[r2SCAN] BaTi2O5 (Pnma), -0.8% uniaxial strain along [010]: a = 10.32 Å, unit-cell edge length b = 3.893 Å, unit-cell edge length c = 10.96 Å, density = 4.721 g cm⁻³, average nearest-neighbor distance = 1.945 Å, shortest bond length from Ba to its first coordination sphere = 2.720 Å [measured: BaTi2O5 (Pnma): a = 10.238, b = 3.927, c = 10.928 Å (diffraction, on the paper's own axes); unstrained BaTi2O5 (monoclinic, C2): density 5.2 g/cm³ (single crystal)]
[PBEsol] ordered Pb2CdSe1.5Te1.5 (Cm, #8), pressure: 1.5 GPa: a = 14.17 Å, unit-cell edge length b = 4.310 Å, unit-cell edge length c = 12.12 Å, density = 8.294 g cm⁻³, average nearest-neighbor distance = 2.944 Å
[r²SCAN+D3(BJ)] ordered SnTaS0.5Se3.5 (P3m1, #156): a = 3.648 Å, unit-cell edge length c = 24.82 Å, density = 6.875 g cm⁻³, average nearest-neighbor distance = 2.627 Å, shortest bond length from Se to its first coordination sphere = 2.623 Å, distance from selenium to the furthest atom in its first coordination sphere = 2.666 Å
[r2SCAN] TaNbCo3Al3 (P4mm, #99), +1% (001) biaxial strain: a = 3.883 Å, unit-cell edge length c = 7.335 Å, density = 7.983 g cm⁻³, average nearest-neighbor distance = 2.493 Å, shortest bond length from Ta to its first coordination sphere = 2.415 Å, distance from tantalum to the furthest atom in its first coordination sphere = 2.415 Å
[r2SCAN] Co5Pd3 (R3m), at 2.5 GPa: a = 2.616 Å, unit-cell edge length c = 50.34 Å, density = 10.25 g cm⁻³, average nearest-neighbor distance = 2.525 Å, shortest bond length from Co to its first coordination sphere = 2.438 Å, distance from cobalt to the furthest atom in its first coordination sphere = 2.642 Å
[r2SCAN] Pd3Au2AgIn2 (R3m, #160): a = 4.583 Å, unit-cell edge length c = 22.53 Å, density = 12.78 g cm⁻³, average nearest-neighbor distance = 2.780 Å
[r2SCAN] Cd5Zn2Se2Te5 (R3m, #160), uniaxial strain ∥ [0001]: +0.8%: a = 4.446 Å, unit-cell edge length c = 77.54 Å, density = 5.587 g cm⁻³, average nearest-neighbor distance = 2.707 Å, shortest bond length from Se to its first coordination sphere = 2.644 Å, distance from selenium to the furthest atom in its first coordination sphere = 2.700 Å
[HSE06] Be3HgSe4 (P-43m, #215): a = 5.416 Å, density = 5.682 g cm⁻³, average nearest-neighbor distance = 2.317 Å
[r2SCAN] TaPt2Se4STe (Cm, #8): a = 14.21 Å, unit-cell edge length b = 3.636 Å, unit-cell edge length c = 8.587 Å, density = 8.213 g cm⁻³, average nearest-neighbor distance = 2.506 Å, lattice parameter β (conventional cell) = 107.5 deg
[r2SCAN] InBi2 (P6/mmm, #191), uniaxial strain ∥ [1-100]: +0.8%: a = 5.742 Å, unit-cell edge length c = 3.321 Å, density = 9.412 g cm⁻³, average nearest-neighbor distance = 3.306 Å, shortest bond length from Bi to its first coordination sphere = 3.298 Å, distance from bismuth to the furthest atom in its first coordination sphere = 3.731 Å
[HSE06] MgGa2SnN4 (Pmm2, #25), uniaxial strain ∥ [010]: -1.2%: a = 3.283 Å, unit-cell edge length b = 6.513 Å, unit-cell edge length c = 4.690 Å, density = 5.604 g cm⁻³, average nearest-neighbor distance = 1.965 Å, shortest bond length from Ga to its first coordination sphere = 1.886 Å
[PBEsol] TiCoGe (P-62m, #189): a = 6.088 Å, unit-cell edge length c = 3.719 Å, density = 7.488 g cm⁻³, average nearest-neighbor distance = 2.438 Å [measured: a = 6.222, c = 3.728 Å (Fe2P type)]
[r2SCAN] Ti2MoCu6 (P6/mmm), at 4.5 GPa: a = 7.247 Å, unit-cell edge length c = 2.487 Å, density = 8.409 g cm⁻³, average nearest-neighbor distance = 2.438 Å, mean Mo-site bond distance (CN = 14) = 2.683 Å
[HSE06+D3] C7H5NO5 (P-1, #2), +1.5% (001) biaxial strain: a = 5.153 Å, unit-cell edge length b = 8.945 Å, unit-cell edge length c = 9.244 Å, density = 1.690 g cm⁻³, average nearest-neighbor distance = 1.151 Å, shortest bond length from H to its first coordination sphere = 0.985 Å [measured: C7H5NO5 (P-1): a = 5.125, b = 8.776, c = 9.267 Å (single crystal, 120 K, single-crystal diffraction, on the paper's own axes)]
[HSE06] ZnWO4 (zinc tungsten oxide) (P2/c, #13), uniaxial strain ∥ [001]: -1%: a = 4.721 Å, unit-cell edge length b = 5.769 Å, unit-cell edge length c = 4.881 Å, density = 7.827 g cm⁻³, average nearest-neighbor distance = 1.868 Å, shortest bond length from O to its first coordination sphere = 1.787 Å [measured: ZnWO4 (P2/c): a = 4.689 Å (single crystal, 293 K, single-crystal X-ray diffraction, on the paper's own axes); unstrained ZnWO4 (P2/c): density 7.8 g/cm³ (experimental density)]
[HSE06] 2H-barium nickel trioxide (P63/mmc, #194), -2% (0001) biaxial strain: a = 5.531 Å, unit-cell edge length c = 4.804 Å, density = 6.368 g cm⁻³, average nearest-neighbor distance = 2.039 Å, shortest bond length from Ba to its first coordination sphere = 2.771 Å, distance from barium to the furthest atom in its first coordination sphere = 2.989 Å [measured: unstrained BaNiO3 (hexagonal, P63/mmc): a = 5.635, c = 4.804 Å (powder X-ray diffraction)]